Calculated properties

Ta2CN in P-6m2, +2.4% uniaxial strain parallel to [0001]
functional: optB88-vdW
volume: 11.4 Å³ per atom

AuAgZn2 in Fm-3m
functional: revPBE
volume: 16.4 Å³ per atom
measured: volume = 15.60 Å³/atom (diffraction)

Ag5CdGe2 in Pmm2
functional: r2SCAN
volume: 17.9 Å³ per atom

ordered Al0.25Ga0.75Sb in P-43m, (110) plane strained biaxially by -1.2%
functional: PBE
remark: doubtful: the gap is so narrow that the bands may be crossed or inverted
calculated band gap: 0.11 eV

NiPd2PtSi2 in P-4m2, (100) plane strained biaxially by -1.5%
functional: PBEsol
volume: 14.3 Å³ per atom

Al2Cu3Ni2 in R3m
functional: PET-OMat-S (machine-learned potential)
elastic constant C44: 53.65 GPa
Poisson's ratio (Hill average): 0.334
longitudinal speed of sound in a polycrystal: 5.379 km/s
transverse speed of sound in a polycrystal: 2.686 km/s
elastic Debye temperature: 388.0 K

TaSi3C4 in P3m1
functional: PET-OMat-S (machine-learned potential)
volume: 11.4 Å³ per atom

zirconium nitride fluoride in F-43m, uniaxial ε_[001] = +1%, ε_⊥ = 0
functional: HSE06@PBE
calculated smallest direct gap: 5.415 eV

B2 CoHf
functional: r2SCAN
mean Fermi velocity: 5.667 10⁵ m/s
largest spin moment on one atom: 1.396 μB

SnAuLi2 in F-43m, at a pressure of 3 GPa
functional: PBEsol+D3(BJ)
density of states within about 0.2 eV of the Fermi level: 0.229 states/eV per atom
mean Fermi velocity: 11.17 10⁵ m/s

Zr2PbSrO6 in I-42m
functional: r2SCAN
volume: 14.0 Å³ per atom

MnCuSb in I-4m2, (100) plane strained biaxially by -1%
functional: PBE
largest spin moment on one atom: 3.883 μB
energy relative to the unstrained cell: 1.632 meV/atom
mean in-plane stress, positive in tension: -1.430 GPa
measured: unstrained MnCuSb (cubic half-Heusler, F-43m): ordered moment = 3.95 μB (for Mn)

NbMoRu2 in P4/mmm
functional: PET-OMAD-S (machine-learned potential)
lowest optical phonon at the zone centre (negative if imaginary): 99.66 cm⁻¹

MoTi3CN3 in Amm2, under biaxial strain of -3% in the (001) plane, other dimensions fixed
functional: GFN1-xTB (tight binding)
energy relative to the unstrained cell: 27.53 meV/atom
mean in-plane stress, positive in tension: -17.63 GPa

AlCrBr6, 2D sheet, in the CrFeBr6 lattice
functional: LDA
electron affinity: 5.03 eV

tribarium tungstate in R-3, under biaxial strain of +1.6% in the (0001) plane, other dimensions fixed
functional: PBEsol
calculated band gap: 2.99 eV

Ti4C3 in R-3m
functional: PBEsol
volume: 12.4 Å³ per atom

wurtzite cadmium sulfide
functional: PBEsol
hole mass (harmonic mean over directions): 0.306 m_e
shear modulus (Hill average): 16.74 GPa
Young's modulus (Hill average): 46.07 GPa
elastic constant C11: 85.82 GPa
elastic constant C12: 53.49 GPa
measured: hole mass = 0.8 m_e (wurtzite), shear modulus = 15 GPa, Young's modulus = 42 GPa (hexagonal, 293 K, polycrystal average from single-crystal data), C11 = 90.7 GPa, C12 = 52.08 GPa (B4 (α-ZnS type), 300 K)

Co5Fe3 in Pm
functional: r2SCAN
remark: doubtful: it includes the strain energy of another functional's geometry
energy of formation: -0.07 eV per atom

MoZrN2 in P-3m1
functional: PBEsol
volume: 10.9 Å³ per atom

Nb2Al2Pb3BaO12 in I4mm
functional: r2SCAN
volume: 12.4 Å³ per atom

ordered Sc0.5Ga0.5N in R-3m
functional: r2SCAN
remark: doubtful: it includes the strain energy of another functional's geometry
energy of formation: -1.17 eV per atom

CuCo6W3Nb3 in Cm
functional: PET-OMat-S (machine-learned potential)
shear modulus (Hill average): 103.0 GPa
Young's modulus (Hill average): 267.0 GPa
Poisson's ratio (Hill average): 0.297
longitudinal speed of sound in a polycrystal: 5.471 km/s
transverse speed of sound in a polycrystal: 2.940 km/s
elastic Debye temperature: 411.7 K

Cr4FeCdS8 in F-43m
functional: PBE
remark: not the ground state
net moment: 1.14 μB per atom